Within PET-OMat-S (machine-learned potential), Ga2PdY3 (space group P4/mmm) (remark: without LO-TO splitting) is found to have a highest optical phonon frequency at Γ of 165 cm⁻¹.

CGe2Si5 (space group P3m1) (under +0.75% shear between [11-20] and [1-100]) was studied in r2SCAN (remark: without LO-TO splitting), where its highest optical phonon frequency at Γ equals 636 cm⁻¹.

MgO2Zn (space group I4_1/amd) (under uniaxial strain of -1.6% in the [001] direction) was studied in PBEsol (remark: without LO-TO splitting), where its highest optical phonon frequency at Γ equals 523 cm⁻¹.

H6KRhSr (space group F-43m) ((110) in-plane biaxial strain of +1%) was studied in PBEsol (remark: without LO-TO splitting), where its highest optical phonon frequency at Γ equals 1879 cm⁻¹.

As measured, BaSi2 (orthorhombic, Pnma) has a highest zone-centre phonon of 486 cm⁻¹ (film, Raman microscopy). trigonal BaSi2 (space group P-3m1) (at 1 GPa) was studied in r2SCAN (remark: without LO-TO splitting), where its highest optical phonon frequency at Γ equals 415 cm⁻¹.

Within PBEsol, FeGePdRh (space group F-43m) (remark: without LO-TO splitting) is found to have a highest optical phonon frequency at Γ of 202 cm⁻¹.

Within PET-OMat-S (machine-learned potential), CoGe2PdSi2 (space group R-3m) (remark: without LO-TO splitting) is found to have a highest optical phonon frequency at Γ of 317 cm⁻¹.

Within MACE-MPA-0 (machine-learned potential), F6MoV (space group R-3) (under uniaxial strain of +0.75% in the [11-20] direction) (remark: without LO-TO splitting) is found to have a highest optical phonon frequency at Γ of 540 cm⁻¹.

Within r2SCAN, TiFe2Co2Au (space group Imm2) (+2% biaxial strain in the (001) plane) (remark: doubtful; without LO-TO splitting) is found to have a highest optical phonon frequency at Γ of 320 cm⁻¹.

TiMoTe4 (space group Pmmn) (on the lattice of ZrMoTe4) was studied in rVV10 (remark: without LO-TO splitting), where its highest optical phonon frequency at Γ equals 248 cm⁻¹.

Sb3Al2PAs4 (space group R3m) was studied in r2SCAN (remark: without LO-TO splitting), where its highest optical phonon frequency at Γ equals 388 cm⁻¹.

Within PBEsol, MnNbVO6 (space group P1) (remark: without LO-TO splitting) is found to have a highest optical phonon frequency at Γ of 881 cm⁻¹.